Crystal; Symmetry; System; experiment; Functional; Remark; Result
Sb2SeTe2; C2/m; -; -; PET-OMat-S+D3(BJ) (machine-learned potential); -; formation energy -0.12 eV/atom
CoMnOS; Cm; -; -; PBE; -; formation energy -0.75 eV/atom
LaO3Sc; P3m1; -; LaO3Sc (Pnma): band gap = 6.0 eV (onset of optical conductivity); GW (G0W0@PBE); -; calculated smallest direct gap 5.330 eV
Be2Se2Te3Zn3; R3m; -; -; HSE06; -; calculated band gap 1.78 eV
Mg2Cd2P2BrCl; C2; +1.5% uniaxial strain along [010]; -; PBEsol+D3(BJ); -; calculated smallest direct gap 1.877 eV
GePb2Sn; P-4m2; -; -; r2SCAN; -; elastic Debye temperature 160.1 K
CNTaZr; P4/mmm; -; -; MACE-MPA-0 (machine-learned potential); without LO-TO splitting; highest zone-center phonon frequency 517 cm-1
SnSiC2; P3m1; P3m1 order with 38% unlike pairs; -; PBEsol; -; "density 5.431 g/cm³; mean distance to the nearest neighbour 1.962 Å; lattice constant a 3.319 Å; lattice constant c 21.90 Å"
BiO4Ta; Cmmm; -; -; PBEsol; doubtful; mean electron effective mass 0.60 m_e
FeMnNb2; P4/mmm; -; -; PET-OMat-S (machine-learned potential); -; formation energy -0.08 eV/atom
InGa2Al3Sb6; Cm; -; -; SevenNet-l3i5 (machine-learned potential); -; lowest optical phonon at the zone centre (negative if imaginary) 41.07 cm⁻¹
AlInN3Sc; P21; -; -; r2SCAN; -; calculated smallest direct gap 3.155 eV